| Crystal | Space group | System | Method | Remark | Result | experimental value |
|---|---|---|---|---|---|---|
| cubic BaSrHgPb | F4̄3m | - | DFT (LDA) | without LO-TO splitting | highest-frequency Γ mode without LO–TO splitting 101 cm⁻¹ | - |
| monoclinic K₃ScH₂F₄ | C2/m | - | DFT-PBEsol | - | V/N 17.5 Å³/atom | - |
| cubic yttrium bismuthide | Pm3̄m | lattice parameters set to ScBi values | hybrid DFT (HSE06) | - | DOS within ~0.2 eV of E_F 0.627 states/eV per atom | - |
| bismuthinite (bismuth sulfide) | Pnma | (100) plane strained biaxially by -1.5% | r²SCAN+rVV10 | doubtful | conduction-band effective mass 0.46 m₀ | Bi2S3 (Pnma): electron mass = 0.76 m_e (polycrystal, 3.4e+19 carriers per cm³, 295 K) |
| BaCdO2 | P4/mmm | - | HISS | - | V/N 17.1 Å³/atom | BaCdO2 (Pnma): volume = 16.86 Å³/atom (diffraction) |
| tetragonal Ti₈AgAuIn₆ | I4/mmm | - | mBEEF | - | DOS within ~0.4 eV of E_F 0.881 states/eV per atom | - |
| NiMoO3 | R-3 | - | WC | - | DOS within ~0.2 eV of E_F 0.377 states/eV per atom; spin polarization near E_F 35.16 %; highest spin magnetic moment among all atomic sites 1.136 μB | - |
| Au6In2Ag | C2/m | - | DFT (LDA) | - | DOS within ~0.2 eV of E_F 0.257 states/eV per atom | - |